Calculated properties

Formula & Symmetry & Case & Functional & Remark & Calculated smallest direct gap [eV] & measured \\
\hline
titanium dioxide(B) & - & -1.5% biaxial strain in the (001) plane & GLLB-SC & - & 5.476 & unstrained TiO2 (anatase, I41/amd): smallest direct gap 3.5 eV \\
hexagonal GeSb4Te7 & P-3m1 & +2% biaxial strain in the (0001) plane & HSE06@PBE & doubtful: the step to a band edge, which was taken from another method's bands, may not hold here & 0.217 & - \\
Ba$_{3}$ZrTi$_{2}$O$_{9}$ & P4/mmm, No. 123 & -3.6% biaxial strain in the (001) plane & PBEsol0 & - & 4.160 & - \\
ZnSnO$_{3}$ (zinc metastannate) & C2/m, No. 12 & +0.75% shear strain between [100] and [010] & LDA & - & 0.440 & unstrained ZnSnO3 (R-3): band gap 3.7 eV (powder, optical absorption) \\
ordered Sn$_{0.5}$Ge$_{0.5}$Sb$_{2}$Se$_{4}$ & Cm, No. 8 & - & PBE & - & 0.284 & - \\
SnSi$_{2}$O$_{6}$ & C2, No. 5 & +5.4% shear strain between [001] and [010] & PBEsol & - & 3.460 & - \\
TiSn$_{2}$O$_{6}$ & C2, No. 5 & - & HSE06 & - & 4.682 & - \\
Zn$_{6}$S$_{3}$Se$_{2}$Te & P3m1, No. 156 & - & PBE & - & 0.239 & - \\
ordered GeS$_{0.25}$Se$_{0.75}$ & Pm, No. 6 & +1% biaxial strain in the (001) plane & GW (G₀W₀@PBE) & - & 1.405 & - \\
CaF2 & Fm-3m & at 2.5 GPa & GW (G₀W₀@PBE) & - & 11.23 & CaF2 (fluorite, Fm-3m) at ambient pressure: smallest direct gap 11.7 eV (single crystal, Γ15-Γ1 interband transition, above exciton peak, reflection spectra) \\
NiAs-type manganese telluride & - & - & PW91 & doubtful: the gap is so narrow that the bands may be crossed or inverted & 0.484 & smallest direct gap 1.3 eV (NiAs type, approximate) \\
Cd2AsBr & - & two-dimensional (2D) nanosheet & r2SCAN & - & 0.186 & - \\
ordered Ge$_{0.5}$Si$_{2.5}$N$_{4}$ & Pm, No. 6 & +1.5% biaxial strain in the (001) plane & LDA & - & 3.970 & - \\
SrBi$_{2}$TiO$_{6}$ & R32, No. 155 & - & r2SCAN & - & 0.930 & - \\
ordered Ge$_{0.5}$Si$_{0.5}$O$_{2}$ & P6$_{3}$, No. 173 & - & rSCAN & - & 4.959 & - \\
GeBi$_{4}$Te$_{7}$ & P$\bar{3}$m1, No. 164 & +1.5% biaxial strain in the (0001) plane & r2SCAN & - & 0.548 & unstrained GeBi4Te7 (P-3m1): band gap 0.21 eV (powder, temperature dependence of resistivity in the intrinsic region) \\
Al$_{2}$AsSbO$_{8}$ & P222, No. 16 & - & HSE06@PBE & - & 4.244 & - \\
ZnTe (zinc telluride) & - & - & r2SCAN+D3(BJ) & - & 1.945 & band gap 2.39 eV (2 K) \\
SnGeTe2 & R-3m & +2.25% shear strain between [1-100] and [0001] & B3LYP & - & 0.815 & - \\
beta-Si3N4 & P63/m & +1.6% uniaxial strain along [0001], other dimensions held & LDA & - & 4.026 & unstrained Si3N4 (c (cubic), Fd-3m): band gap 4.8 eV \\
rock-salt barium sulfide & Fm$\bar{3}$m, No. 225 & - & PBEsol & - & 2.130 & smallest direct gap 3.94 eV (NaCl type, single crystal, 2 K, direct gap at X point) \\
Sr2ZrSnO6 & Fm-3m & - & r2SCAN & - & 5.014 & - \\
HfSnS$_{2}$Se$_{2}$ & P3m1, No. 156 & -1.2% biaxial strain in the (0001) plane & LDA (VWN) & - & 1.007 & - \\
YInN$_{2}$ & P4/nmm, No. 129 & +1.6% uniaxial strain along [110], other dimensions held & HSE06@PBE & - & 1.794 & - \\